First-principles data

compound	space group	system	experiment	functional	remark	result
rhombohedral LaO<sub>3</sub>Sc	R32, rhombohedral	-	-	SevenNet-l3i5 (machine-learned potential)	-	bulk modulus 129 GPa
Pb2SnTiO6	P21/c	+1.5% biaxial strain in the (001) plane	-	DFT-LDA	-	electron effective mass 0.53 electron masses
hexagonal Cl<sub>3</sub>In<sub>2</sub>Mn<sub>2</sub>N<sub>3</sub>	P-6m2, hexagonal	-	-	r²SCAN	-	density of states within about 0.2 eV of the Fermi level 0.128 states/eV per atom; spin polarisation near the Fermi level 37.25 %; largest spin moment on one atom 3.806 μB
1T-Se<sub>2</sub>Ti	P-3m1, trigonal	P = 3 GPa	-	rev-vdW-DF2	-	lowest optical phonon at the zone centre (negative if imaginary) 143.4 cm⁻¹
rhombohedral BiH<sub>6</sub>Li	R-3, rhombohedral	-	-	GGA-PBEsol	doubtful	density of states within about 0.2 eV of the Fermi level 0.081 states/eV per atom
orthorhombic ordered Sn<sub>0.5</sub>Ge<sub>0.25</sub>Si<sub>0.25</sub>O<sub>2</sub>	Cmmm, orthorhombic	-	-	WC	-	electron effective mass 0.23 electron masses
wurtzite InP	P63mc	-	InP (P63mc): band gap = 1.42 eV (nanostructure, 300 K, photoluminescence)	GW (G0W0 from PBEsol)	-	calculated band gap 1.21 eV
rhombohedral CuNi	R-3m, rhombohedral	-	-	GGA-PBE	-	volume 11.4 Å³ per atom
trigonal Ge<sub>2</sub>SbScSe<sub>5</sub>	P3m1, trigonal	under uniaxial strain of -3% in the [1-100] direction	-	rev-vdW-DF2	-	lattice constant a 3.881 Å; lattice constant c 16.11 Å; density 5.483 g/cm³; mean distance to the nearest neighbour 2.710 Å; shortest distance from Ge to its first shell of neighbours 2.709 Å; longest distance from Ge to its first shell of neighbours 2.890 Å
hexagonal Li<sub>2</sub>OSe	P6<sub>3</sub>mc, hexagonal	-	-	DFT-LDA	-	lattice constant a 3.618 Å; lattice constant c 8.797 Å; density 3.625 g/cm³; mean distance to the nearest neighbour 2.101 Å
alpha-MoO<sub>3</sub>	-	-	band gap = 3.0 eV (orthorhombic layered)	HSE06@PBE	-	calculated band gap 3.35 eV
MoN	P63/mmc	-	-	GGA-PBEsol	-	density of states at the Fermi level 0.369 states/eV per atom
Sc2InGaO6	Cm	-	-	r²SCAN	doubtful	hole mass (harmonic mean over directions) 1.475 m_e
akimotoite (MgO<sub>3</sub>Si)	-	-3% biaxial (0001) strain at constant perpendicular cell length	-	GGA-PBEsol	-	energy relative to the unstrained cell 30.29 meV/atom; mean in-plane stress, positive in tension -19.15 GPa
trigonal CGePbSn	P3m1, trigonal	-	-	GGA-PBEsol	-	density of states within about 0.2 eV of the Fermi level 0.284 states/eV per atom
tetragonal Ca<sub>3</sub>MnO<sub>4</sub>	P4/mmm, tetragonal	-	-	DFT-LDA	not the ground state	largest spin moment on one atom 4.767 μB